We ran r2SCAN+rVV10 on MoNb3TaTi3 (space group R3m, No. 160) and found that its volume is 17.1 Å³ per atom.
We ran r2SCAN+rVV10 on Co2SiSe4 (space group Pban, No. 50) and found that its density is 4.56 g/cm³ and its cohesive energy is 3.99 eV/atom.
When Hg7O6Cl2 (space group P-1, No. 2) is calculated with r2SCAN+rVV10, the density is 9.45 g/cm³, the energy above competing phases is 34 meV/atom and the cohesive energy is 2.17 eV/atom.
When Te2SO7 (space group Pmn21, No. 31) is calculated with DD-r2SCANH with spin-orbit coupling, the theoretical band gap is 5.92 eV.
We ran r2SCAN+rVV10 on Ba2GeTe4 (space group I-42m, No. 121) and found that its energy of formation is -1.17 eV per atom.
We ran PBEsol's harmonic phonons on half-Heusler LiMgBi (space group F-43m) and found that its zero-point shift of the gap at a fixed lattice is -28 meV and its shift of the gap at 300 K at a fixed lattice is -64 meV.
We ran r2SCAN+U on Co5Cu4O9 (space group Cm, No. 8) and found that its density is 6.50 g/cm³ and its energy above competing phases is 72 meV/atom.
When NaCoSnO4 (space group P3) is calculated with r2SCAN, the density is 5.96 g/cm³, the energy above competing phases is 77 meV/atom and the cohesive energy is 4.55 eV/atom.
When MnKSe2 (space group I-4m2, No. 119) is calculated with PBE, the density is 3.87 g/cm³, the energy above competing phases is 111 meV/atom, the cohesive energy is 3.19 eV/atom and the states at Fermi level is 0.44 per eV per atom.
When manganite (MnO2H) is calculated with r2SCAN+U, the volume is 8.7 Å³ per atom. Measurements on MnO2H (P21/c) find a volume of 8.45 Å³/atom (diffraction).
We ran r2SCAN on RhSr2Li (space group Fm-3m, No. 225) and found that its energy of formation is -0.06 eV per atom.
When Sr3Ge2O7 (space group I4/mmm) (no spin) is calculated with r2SCAN, the density is 5.93 g/cm³ and the cohesive energy is 5.33 eV/atom.
When BeNaP (space group P-6m2, No. 187) is calculated with HSEsol, the volume is 17.1 Å³ per atom.
When Ag2Te (space group P212121) is calculated with r2SCAN with spin-orbit coupling, the spin splitting at the valence edge in r2SCAN is 29 meV, the Rashba coefficient of the valence edge in r2SCAN is 1.20 eV Å, the share of the valence edge's spins on one axis in r2SCAN is 69 %, the overall share of the valence edge's spins on one axis in r2SCAN is 48 % and the spin splitting at the conduction edge in r2SCAN is 14 meV.
When Mg5CaN4 (space group R3m, No. 160) is calculated with r2SCAN, the net moment is 0.00 μB per atom.
We ran r2SCAN+D4 on Bi2Li7S2Br9 (space group I4/mmm, No. 139) and found that its density is 4.32 g/cm³ and its energy above competing phases is 64 meV/atom.